Compound & Symmetry & System & Functional & Calculated energy band gap [eV] & experiment \\
\hline
RbLiPbF6 & P312 & on the lattice of RbLiGeF6 & GW (G₀W₀@PBEsol) & 7.20 & - \\
B2 CoAl & Pm-3m & - & PBEsol & 0.00 & band gap = 0 eV (metallic, no gap) \\
PbHfO3 & P4mm & - & WC & 2.18 & PbHfO3 (perovskite, Pbam): band gap = 3.4 eV (optical measurement) \\
La$_{3}$Pd$_{4}$Si$_{4}$ & #71 & - & PBEsol & 0.00 & band gap = 0 eV (a metal, no gap) \\
ordered Sn$_{0.5}$Si$_{0.375}$Ge$_{0.125}$ & #156 & biaxial ε$_{∥}$ = +1.5%, (0001) plane & BEEF-vdW & 0.00 & - \\
CaPt$_{3}$B & #99 & - & HSE06 & 0.00 & - \\
LiSc$_{2}$BiO$_{6}$ & #146 & biaxial ε$_{∥}$ = -2.25%, (0001) plane & HISS & 4.86 & - \\
AuCu5P & P4/mmm & - & vdW-DF3-opt2 & 0.00 & - \\
CaZn & #63 & +3.6% shear, axes [100] and [010] & PBEsol & 0.00 & - \\
Cr$_{2}$GeN & #194 & at the lattice parameters of Ti$_{2}$GeN & HSE06 & 0.00 & - \\
ZrHf$_{4}$Co & #123 & - & HSE06 & 0.00 & - \\
Ni$_{9}$ZnBi$_{2}$ & #123 & - & HSE06 & 0.00 & - \\
SnMo$_{3}$S$_{2}$Se$_{4}$Te$_{2}$ & #156 & - & HSE06+D3(BJ) & 0.00 & - \\
PdNiPtSi$_{2}$ & #26 & biaxial ε$_{∥}$ = +2.4%, (100) plane & HSE12s+SOC & 0.00 & - \\
CaMnTeSO$_{8}$ & #156 & - & HSE06 & 3.27 & - \\
Cu$_{2}$HgSnSe$_{2}$Te$_{2}$ & #1 & ordered, space group P1, 50% unlike pairs & r2SCAN & 0.00 & - \\
Zr$_{6}$CrSb$_{2}$ & #189 & -1% [1-100] uniaxial strain & PBEsol & 0.00 & - \\
C$_{8}$H$_{7}$ClO$_{2}$Ru & #2 & biaxial ε$_{∥}$ = +2%, (001) plane & r2SCAN & 2.95 & - \\
Sc$_{2}$SbSe & #166 & (11-20)-plane biaxial strain: -3.6%, cell clamped out of plane & HSE06 & 0.00 & - \\
CrHf$_{2}$Pd & #225 & - & HSE06 & 0.00 & - \\
C$_{6}$H$_{3}$I$_{3}$ & #19 & at 1.5 GPa & HSE06+D3 & 3.95 & - \\
HgMn6Te7 & I-4m2 & on the lattice of HgZn6Te7 & PBEsol & 0.00 & - \\
BaGe$_{3}$Te$_{4}$ & #6 & biaxial ε$_{∥}$ = +0.75%, (100) plane & TASK & 1.04 & - \\
Sn$_{3}$STe$_{2}$ & #12 & at the lattice parameters of Ge$_{3}$STe$_{2}$ & HISS & 0.00 & - \\
GeGa2S4 & C2/m & - & HSE06 & 0.59 & - \\
V5Rh6Ni & Immm & -2% uniaxial strain along [100] & HSE06 & 0.00 & - \\
Ba$_{3}$MoO$_{6}$ & #12 & - & r2SCAN0 & 4.29 & - \\
CuGa$_{4}$MnSe$_{8}$ & #160 & - & r2SCAN+rVV10 & 0.00 & - \\
HfZrSe$_{2}$Te$_{2}$ & #12 & - & LDA & 0.00 & - \\
MnAl & #123 & +1.5% [110] uniaxial strain & WC & 0.00 & - \\
MgCN$_{2}$ & #166 & -3% [0001] uniaxial strain & B3LYP & 5.80 & - \\
Mg$_{3}$Nb$_{6}$O$_{11}$ & #164 & biaxial ε$_{∥}$ = -0.75%, (0001) plane & HSE06 & 1.21 & - \\